DFT results

compound  space group  system  method  remark  result  observed
monoclinic ordered Zr0.25Ti0.75Si  Pm  -  r²SCAN+SOC  doubtful: it includes the strain energy of another functional's geometry  formation energy per atom -0.82 eV per atom  -
La2LuAlO6  C2/m  -  DFT (r2SCAN)  -  conduction-band effective mass 1.06 m_e  -
tetragonal InSbTe2  I4/mcm  on the lattice of InGaTe2  DFT (PBEsol)  -  average distance from each atom to its closest neighbor 3.100 Å; average distance from the Sb site to its 4 nearest neighbors 3.020 Å  -
tetragonal MoNbN2  P4/mmm  on the lattice of HfNbN2  SCAN  -  magnetic moment per atom 0.21 Bohr magnetons per atom  -
orthorhombic Ga3AlN2P2  Cmm2  +3.6% biaxial strain in the (001) plane  DFT (PBE)  -  average volume per atom 16.5 Å3/atom  -
NaNbS2  P63/mmc  -  PET-MAD-S 1.6 (machine-learned potential)  -  softest optical mode frequency at q = 0 (negative if unstable) 55.97 cm-1  -
ordered MgI1.25Br0.75  -  free-standing 2D crystal, +1.5% biaxial strain in its plane  DFT (PBE)  -  average distance from each atom to its closest neighbor 2.826 Å; distance between the outermost atomic planes 3.426 Å; shortest Mg–neighbor distance in the first coordination shell 2.732 Å; longest Mg–neighbour distance in the first coordination sphere 2.956 Å  -
trigonal ordered MoS0.75Se1.25  P3m1  P3m1 order with 15% unlike pairs  PET-MAD-S 1.6+D3(BJ) (machine-learned potential)  -  average volume per atom 19.6 Å3/atom  -
orthorhombic SrFePd3C  Pnma  -  DFT (PBE)  -  computed band gap on the k-point mesh, which may exceed the true gap (0 if below 0.1 eV) 0.00 eV  -
tetragonal La3FeAl2O9  P4/mmm  at 4 GPa  DFT (PBEsol)  -  volumetric strain -1.833 %  -
CuHgCl4  P-4m2  -  PBE+D3(BJ)  -  magnetic moment per atom 0.17 Bohr magnetons per atom  -
In5GaP6  P3m1  +1.5% uniaxial strain along [0001]  DFT (PBEsol)  -  mean strain normal to the load axis -0.340 %  -
Al3As2Sb  P3m1  -  PET-MAD-S 1.6 (machine-learned potential)  -  softest optical mode frequency at q = 0 (negative if unstable) 54.97 cm-1  -
tetragonal CuMnSb  I-4m2  +2% uniaxial strain along [110]  DFT (PBEsol)  -  average volume per atom 17.9 Å3/atom  -
Lu2MoN2O2  P-6m2  -  DFT (PBEsol)  -  magnetic moment per atom 0.09 Bohr magnetons per atom  -
tetragonal La2ScAlO6  P4/mmm  on the lattice of La2FeAlO6  DFT (PBE)  -  computed E_g 2.89 eV  -
monoclinic GeO2  C2/c  -  DFT (r2SCAN)  -  computed E_g 3.52 eV  GeO2 (rutile, P42/mnm): band gap 4.68 eV (10 K, optical absorption)
orthorhombic Ti4VCN4  Immm  -1% biaxial strain in the (001) plane  DFT (PBEsol)  -  average volume per atom 9.1 Å3/atom  -
orthorhombic CuCrTiTe4  Ima2  -  DFT (PBEsol)  -  average volume per atom 24.4 Å3/atom  -
tetragonal RuNiGe2  P4/mmm  on the lattice of RuNiSi2  DFT (PBE)  -  D(E) averaged from about 0.2 eV below to about 0.2 eV above E_F 0.427 states/eV per atom; avg. Fermi velocity v_F 4.691 10⁵ m/s  -
LiHO  Pmc21  -  DFT (r2SCAN)  -  conduction-band effective mass 0.54 m_e  -
CsRb4  C2/m  -  DFT (PBE)  doubtful  DOS at E_F 0.875 states/eV per atom  -
rhombohedral Li2TaNbO6  R3  -3% uniaxial strain along [0001], other dimensions held  PET-OMat-S (machine-learned potential)  -  strain-induced change in total energy 7.436 meV per atom; tension-positive uniaxial stress -7.370 GPa  -
rhombohedral RuNi  R-3m  -  MACE-MPA-0 (machine-learned potential)  -  average volume per atom 12.6 Å3/atom  -
TiHfCN  I-4m2  -  DFT (PBEsol)  -  D(E) averaged from about 0.2 eV below to about 0.2 eV above E_F 0.296 states/eV per atom  -
orthorhombic Ru11Pt  Pmm2  -0.75% uniaxial strain along [100]  DFT (r2SCAN)  -  longest Pt–neighbour distance in the first coordination sphere 2.714 Å; mean strain normal to the load axis 0.186 %  -
trigonal MnFePtNi9  P3m1  -  DFT (PBEsol)  -  lattice parameter along the a axis 5.004 Å; unit-cell edge length c 6.130 Å; crystal density 10.42 g/cm³; average distance from each atom to its closest neighbor 2.464 Å  -
cubic Fe3AlB  Pm-3m  -  DFT (LDA)  doubtful: it includes the strain energy of another functional's geometry  formation energy per atom -0.14 eV per atom  -
hexagonal Li2Ag  P6/mmm  -  PET-OMat-S (machine-learned potential)  -  VRH shear modulus G 13.38 GPa; modulus of elasticity (Hill average) 35.42 GPa; C11 49.29 GPa; C12 23.86 GPa; C13 18.09 GPa; C33 88.62 GPa  -
tetragonal LuSi2NbO8  I-4m2  +3.6% biaxial strain in the (100) plane  DFT (PBEsol)  -  strain-induced change in total energy 40.57 meV per atom; average in-plane stress (tensile positive) 15.96 GPa  -
trigonal SnGe4Si  P3m1  -  DFT (PBEsol)  doubtful: it includes the strain energy of another functional's geometry  formation energy per atom 0.06 eV per atom  -
trigonal Pb3MgNb2O9  P-3m1  -  BLYP  -  average volume per atom 14.0 Å3/atom  -